| Compound | Space group | Method | Result | lab value |
|---|---|---|---|---|
| tetragonal CaPd8Al4 | No. 139 | r2SCAN meta-GGA | volume-normalised absorption cross-section of a small spherical particle in water over 400–700 nm 20 μm²/μm³; volume-normalised absorption cross-section of a small spherical particle in water over 700–1350 nm 4.8 μm²/μm³ | - |
| orthorhombic C4H3N3O4Zn | No. 29 | r2SCAN+rVV10 | rate of change of the band gap with pressure -69.5 meV/GPa; calculated dE_g/d ln V 1.28 eV; calculated dE_g^dir/d ln V 1.28 eV; bulk modulus 18.4 GPa | - |
| orthorhombic GaCrTe3 | No. 62 | r2SCAN+rVV10 | net spin moment 0.60 Bohr magnetons per atom | - |
| MnCoB2 | Amm2 | r2SCAN meta-GGA | net spin moment 0.88 Bohr magnetons per atom | Co0.5Mn0.5B (alloy, Pnma): saturation moment per atom = 0.4245 μB (VSM) |
| orthorhombic FrCuGaF6 | No. 74 | r2SCAN meta-GGA | energy above the convex hull 0.0 meV/atom; density ρ 5.65 g/cm³; formation energy E_f calculated with spin–orbit coupling (SOC) -2.634 eV atom⁻¹ | - |
| tetragonal RbLi2H3 | No. 139 | r2SCAN meta-GGA | effective mass of electrons in the (001) plane 0.51 m0; electron effective mass along c 0.53 m0 | - |
| tetragonal Sc2Mg2Cu2AuZn | No. 115 | r2SCAN meta-GGA | Fermi-level DOS projected onto Sc 3d orbitals (per eV per Sc atom) 1.20; Fermi-level DOS projected onto Cu 3d orbitals (per eV per Cu atom) 0.11; Fermi-level DOS projected onto Au 5d orbitals (per eV per Au atom) 0.077; Fermi-level DOS projected onto Zn 3d orbitals (per eV per Zn atom) 0.012 | - |
| K2PdAs2 | Cmcm | r2SCAN+rVV10 shifted to the HSE06 gap | calculated energy difference ΔE (absorption onset minus band gap) 0.45 eV; direct absorption edge (α = 10 μm⁻¹) 2.24 eV; direct absorption coefficient at 589 nm 1.4 per μm; ideal solar cell efficiency for a 0.5 μm thick absorber with direct absorption only 20.2 % | - |